| Formula | Space group | System | Theory | Remark | Result | experiment |
|---|---|---|---|---|---|---|
| In3AlSb4 | R-3m | - | r²SCAN | - | crystal density 6.586 g cm⁻³; mean nearest-neighbour distance 2.972 Å; cell length a 4.254 Å; lattice parameter c 41.43 Å; average of the 6 shortest interatomic distances from the Sb site 3.004 Å | - |
| TiNb3B4 | Pmm2 | - | vdW-DF3-opt1 | - | volume per atom 11 A^3/atom | - |
| C6H18N8O6S2 | P-1 | - | rVV10 | - | volume per atom 9 A^3/atom | volume = 9.19 Å³/atom (100 K, diffraction) |
| MgMnTeO6 | P312 | - | r²SCAN | not the ground state | θD from elastic constants 588.0 K | - |
| Sc3ZrIr2Rh2 | P4mm | - | optPBE-vdW | doubtful: it includes the strain energy of another functional's geometry | E_form -1.0 eV per atom | - |
| AuSi4Sb2 | C2/m | +2% biaxial strain in the (001) plane | r²SCAN | - | density of states within about 0.2 eV of the Fermi energy 0.345 states/eV per atom; E_strained − E_unstrained 7.881 meV per atom; mean biaxial stress (tension positive) 2.745 GPa | - |
| Cr4Co8Sn3Si | R-3m | - | GGA-PBEsol | - | volume per atom 12 A^3/atom | - |
| CsCl-type UAs | - | - | WC | - | net magnetization 1.3 μ_B/atom | - |
| A15 Ti3Ir | - | uniaxial strain ∥ [110]: +2.25%, transverse dimensions constant | GGA-PBEsol | doubtful: the cells may differ in a second way, such as a distortion that only some of them made, so their differences needn't come from the stated change | density of states within about 0.2 eV of the Fermi energy 1.339 states/eV per atom | - |
| chalcopyrite CuAlSe2 | I-42d | +0.5% uniaxial strain along [001] | r²SCAN0 | doubtful: the differences between the cells may be largely numerical noise or rounding | theoretical minimum direct band gap 3.270 eV | unstrained CuAlSe2 (I-42d): band gap = 2.7 eV |
| C4H12Br4FeP | F-43m | - | HSE06+D3 | - | theoretical band gap Eg 3.2 eV | - |
| Ba2MgSeO6 | Fm-3m | - | OFR2 | - | strong-absorption edge at α = 10 × 10⁴ cm⁻¹ 5.623 eV; optical reflectance for 589 nm light 14.54 %; refractive index at 589 nm 2.208; optical constant k at λ = 589 nm 0.209; refractive index at 193 nm 2.432; optical constant k at λ = 193 nm 0.426 | - |
| IrCu3Al6 | P3m1 | - | r²SCAN | - | volume per atom 15 A^3/atom | - |
| Ta2AsP | Imm2 | Imm2 ordered phase, 33% dissimilar pairs | r²SCAN | - | crystal density 11.71 g cm⁻³; mean nearest-neighbour distance 2.556 Å; cell length a 3.374 Å; unit-cell parameter b 3.387 Å; lattice parameter c 34.81 Å | - |
| Ge3C4 | C2/m | - | GGA-PBEsol | - | hole effective mass (harmonic mean over directions) 0.305 m0 | - |
| Cs8SeSTe2 | P2/m | - | GGA-PBEsol | - | theoretical band gap Eg 1.8 eV | - |